Benchmark for K2Zn5As4 (Cmcm)

Volume
- calculated, r2SCAN: 21.47 Å³/atom
- calculated, r2SCAN+rVV10: 21.11 Å³/atom
- experiment: 21.57 Å³/atom (173 K, diffraction)